Calculated properties

Al3 As2 In3 P4 (space group Cm) by PBE+D3(BJ)+SOC (remark: doubtful: it includes the strain energy of another functional's geometry) → energy of mixing from In3P2As and Al3P2As in the Cm structure 16.45 meV/atom
Sb4SeS3I4 (space group Pm) by RPBE → hole mass (harmonic mean over directions) 0.836 m_e
GaSc2AlO6 (space group R3) by SevenNet-0 (machine-learned potential) → volume 10.5 Å³/atom
Cs1 F6 Ge1 Rb1 (space group F-43m) by PBE0@PBE → calculated widest gap near the Fermi level 9.094 eV, calculated gap between filled and empty levels 9.094 eV
Mo2AlC MAX phase by WC → density of states within about 0.4 eV of the Fermi level 0.574 states/eV per atom
ordered Zr0.25Ti0.75Si (space group Pm) by PBE (remark: doubtful: the average over energy may be far from the value at the Fermi level itself, and can even change the other way) → density of states within about 0.4 eV of the Fermi level 0.408 states/eV per atom
chalcopyrite CuGaSe2, Ge_Ga center, 1 in 8 by PBE+D3(BJ) (remark: doubtful: it includes the strain energy of another functional's geometry) → substitution energy 1.45 eV
La2 O2 Se1(11-20) slab (space group P-3m1), 4.0 Å film by PBE → calculated band gap 2.49 eV
Se2 V1, Sb_V center in a sheet, under +1.6% of biaxial strain in its plane, 1 in 12 by PBEsol (remark: not the ground state) → work function 5.05 eV
Hf1 S1 Te1 (space group P3m1), sheet, 1 layer by PBE+D3(BJ) → density of states within about 0.2 eV of the Fermi level 0.224 states/eV per atom
ordered Al0.5Ga0.5As(010) slab (space group Cm), 17.9 Å film by HSE06@PBE → ionization energy 5.45 eV
Cd1 Cl2 (space group R-3m), sheet, 3 layers by HSE06@PBE → calculated smallest direct gap 4.943 eV; vs expt.: bulk Cd1 Cl2 (R-3m): band gap = 6.4 eV (single crystal, near-normal-incidence reflectance)